Hf₂Pt₂Se₇Te (P3m1) (at p = 2 GPa) was studied in LDA, where its calculated band gap equals 0.00 eV.

Within HSEsol+SOC, BaHfP2 (C2/m) is found to have a calculated band gap of 0.00 eV.

Within HSE06, AgInTe₂ (I-42m) is found to have a calculated band gap of 1.74 eV. Experiment gives AgInTe2 (I-42d) a band gap of 0.99 eV (300 K, indirect, absorption).

Sc9Hf2Zr (Immm) (-1.5% uniaxial strain along [010]) was studied in PBEsol, where its calculated band gap equals 0.00 eV.

Within HSE06, Sn₇Ge₃Pb₂ (P3m1) is found to have a calculated band gap of 0.00 eV.

LiTiPtGa (F-43m) was studied in r2SCAN, where its calculated band gap equals 1.31 eV.

Within HSE06, TlCu3S2 (P-3m1) (on the lattice of KCu3S2) is found to have a calculated band gap of 1.79 eV.

Rb₂Li₂ThO₄ (C2/m) (under biaxial strain of +2.25% in the (010) plane, other dimensions fixed) was studied in HSE06, where its calculated band gap equals 4.76 eV.

Li₆YLuAs₄ (C2/m) (under biaxial strain of +3% in the (100) plane, other dimensions fixed) was studied in DD-RSH-CAM+SOC, where its calculated band gap equals 0.62 eV.

AsP₅ (Cm) was studied in HSE06+D3(BJ), where its calculated band gap equals 0.39 eV.

Pt₆ZnSb (Fm-3m) was studied in HSE06, where its calculated band gap equals 0.00 eV.

MgAg₂SiSe₄ (I-4) was studied in AK13, where its calculated band gap equals 2.45 eV.

Within HISS, La₂Sc₂InN₅ (R3m) is found to have a calculated band gap of 1.63 eV.

Within HSE06+D3(BJ), Mg2Al2Se5 (P-3m1) is found to have a calculated band gap of 2.23 eV.

Ag₂ZnSiO₄ (I-42m) was studied in B3PW91, where its calculated band gap equals 2.39 eV.

Within HSE06, PbAgBi (P6₃mc) (with the lattice vectors of CdAgBi) is found to have a calculated band gap of 0.00 eV.

Within HSE06+D3(BJ), TeSe₂ (C2) ((010)-plane biaxial strain: -1.5%) is found to have a calculated band gap of 1.22 eV.

BaSrCd₄In₂Ga₂ (Amm2) was studied in HSE06, where its calculated band gap equals 0.00 eV.

SrCuSeF (P4/nmm) (+2% [110] uniaxial strain, lateral dimensions fixed) was studied in HISS, where its calculated band gap equals 2.85 eV. Measurements on SrCuSeF (P4/nmm) find an optical gap of 2.8 eV (at an unstated temperature, by optical transmission, on a film).

BeO (P6₃/m) (at p = 4.5 GPa) was studied in HSE06, where its calculated band gap equals 8.41 eV. In experiments on BeO (P63mc) at ambient pressure, the band gap is 10.6 eV.

Within LAK, 2H-YCuO2 (P63/mmc) is found to have a calculated band gap of 3.03 eV. Experiment gives YCuO2 (phase not stated) an optical gap of 3.5 eV.

Within HSE06, Pt5Ga (P-62m) is found to have a calculated band gap of 0.00 eV.

La₂NiC₂ (I4/mmm) was studied in PBEsol, where its calculated band gap equals 0.00 eV.

Within HSE06, Sc₂Ti₄C₃ (C2/m) (with the lattice vectors of Zr₄Sc₂C₃) is found to have a calculated band gap of 0.00 eV.